Computed values

Task: estimate the r²SCAN result for Sc3Ni3SiAs2 in P-62m.
Answer: density ρ 6.06 g cm⁻³, energy above the convex hull of competing phases 57 meV per atom, cohesive energy per atom 5.08 eV/atom and N(EF) 0.48 per eV per atom

Q: What does r²SCAN give for K2Ba2Te2O9 in P-3m1, #164?
A: The net magnetic moment μ is 0.0 μ_B/atom.

Task: estimate the HSE06 result for TlSmTe2 in R-3m, #166 (remark: 4f levels left out).
Answer: calculated band gap Eg 0.9 eV

Q: What does r²SCAN give for Zr8H9 in R32, #155 (remark: the magnetic order is undecided)?
A: The net magnetic moment μ is 0.1 μ_B/atom.

Task: estimate the r²SCAN+U+rVV10 result for RbMnO2 in P21/m, #11.
Answer: formation enthalpy -1.9 eV/atom

Task: estimate the r²SCAN+U result for ZnCo(SeO3)2 in P21, #4.
Answer: formation enthalpy -1.2 eV/atom

Task: estimate the r²SCAN+rVV10 result for (Se8)(SI2)2 in P1, #1.
Answer: V/N 32 A^3/atom

Task: estimate the r²SCAN+rVV10 result for MgTlBi in Pnma.
Answer: incompressibility 35 GPa

Task: estimate the GGA-PBE result for potassium sulfate in C2/m, #12 (without spin polarization).
Answer: density ρ 2.47 g cm⁻³ and cohesive energy per atom 4.31 eV/atom
Experiment gives K2SO4 (arcanite, Pnma) a density of 2.66 g/cm³ (298 K).

Task: estimate the HSE06 result for trirutile Cr2MoO6.
Answer: maximum on-site magnetic moment 2.40 μB, μ_0M_s 0.00 T and energy change from FM to the most stable non-FM ordering -19 meV per magnetic atom

Task: estimate the r²SCAN result for thallium hafnium chloride in Fm-3m, #225.
Answer: V/N 28 A^3/atom

Task: estimate the r²SCAN result for FeTcF6 in R-3.
Answer: V/N 13 A^3/atom

Q: What does r²SCAN+rVV10 give for potassium thioantimonate in I-43m, #217?
A: The V/N is 28 A^3/atom.
When K3SbS4 (Cmc21) is measured, the volume is 29.12 Å³/atom (diffraction).

Q: What does r²SCAN give for Y5NiGa2 in Fmmm, #69?
A: The formation enthalpy is -0.5 eV/atom.

Q: What does r²SCAN give for CsFeTaTe4 in I-4, #82?
A: The density ρ is 5.41 g cm⁻³, the energy above the convex hull of competing phases is 43 meV per atom and the cohesive energy per atom is 3.75 eV/atom.

Q: What does HSE06 give for ThHfO4 in P-4m2, #115?
A: The calculated lowest direct bandgap is 4.97 eV, the density ρ is 10.39 g cm⁻³ and the energy above the convex hull of competing phases is 153 meV per atom.